Simulation summary

Q: What does PET-OMat-S (machine-learned potential) give for a neutral Si vacancy defect (site 2 of 3) in Sr₂Pt₃AuSi₄ (P4̄m2, no. 115) (relative to the pure elements, supercell of 40 atoms)?
A: The ΔEf is 1.21 eV.

Q: What does DD-RSH-CAM give for a S-for-O substitution (site 1 of 3) in lead metastannate (C2/c, no. 15) (1 in every 24 substituted)?
A: The calculated largest gap near EF is 2.680 eV and the calculated E_LUMO − E_HOMO is 2.680 eV.
When undoped PbSnO3 (Fd-3m) is measured, the band gap is 2.8 eV (powder, UV-vis diffuse reflectance).

Q: What does DSH give for a neutral Ga vacancy defect in CsGaS₃ (P2₁/c, no. 14) (40 atoms/cell) (remark: doubtful)?
A: The calculated largest gap near EF is 2.469 eV.
Measurements on CsGaS3 (P21/c) find an optical gap of 2.78 eV (at an unstated temperature, by diffuse reflectance spectroscopy, on a powder).

Task: estimate the HSEsol+SOC result for a (101̄0)-oriented film of AuGa (roughly 10 angstroms thick).
Answer: calculated band-gap energy 0.00 eV

Task: estimate the DFT-r2SCAN result for Ti₅W₃C₄ (R3m, no. 160).
Answer: average DOS within approximately ±0.4 eV of the Fermi level 0.647 states/eV per atom

Task: estimate the DFT (LDA) result for a N-for-O substitution (site 1 of 7) in lithium chromium pyrophosphate (P2₁, no. 4) (1 in every 28 substituted).
Answer: total spin moment ms of the cell 11 Bohr magnetons and highest spin magnetic moment among all atomic sites 2.777 Bohr magnetons

Task: estimate the WC result for an As-for-P substitution (site 5 of 8) in In₇GaP₈ (Cm, no. 8) (1 in every 16 substituted).
Answer: calculated largest gap near EF 0.449 eV and calculated E_LUMO − E_HOMO 0.449 eV

Task: estimate the WC result for a neutral Hf vacancy defect (site 2 of 2) in Hf₃Rh₂NiInAl₂ (Cm, no. 8) (relative to the pure elements, supercell of 27 atoms) (remark: doubtful: it includes the strain energy of another functional's geometry).
Answer: ΔEf 3.37 eV